DFT results

compound	symmetry	system	experiment	functional	result
HfTe2	-	sheet, two layers, turned 180°, Te over Hf	-	DFT-PBEsol	DOS within ~0.2 eV of E<sub>F</sub> 0.289 states/eV per atom
Os	P6<sub>3</sub>/mmc, No. 194	-	volume 13.98 Å³/atom (diffraction)	PW91	volume 14.3 A^3/atom